Simulation summary

BaZn2As2 [Fddd] / r²SCAN+rVV10 / hole effective mass along [100]: 0.31 m_0 / b-axis hole effective mass: 0.39 m_0 / mh* along c: 1.8 m_0
Ti3U2Si4 [P21/c, no. 14] / DFT-r2SCAN / volume: 17.7 Å3/atom [experiment: volume 17.27 Å³/atom (diffraction)]
Sc4Sb2PSe [P2/m, no. 10] / DFT-r2SCAN / density of states at the Fermi energy: 0.29 per eV per atom
YDySm2N4 [P2/m, no. 10] / DFT-r2SCAN / electron density-of-states effective mass: 0.52 m_0 / effective density of states for electrons at T = 300 K: 9.4e+18 cm^-3 / energy of the next conduction band above the lowest one: 0.00 eV / mh: 0.49 m_0 / m*_DOS,h: 1.0 m_0 / effective density of states for holes at T = 300 K: 2.7e+19 cm^-3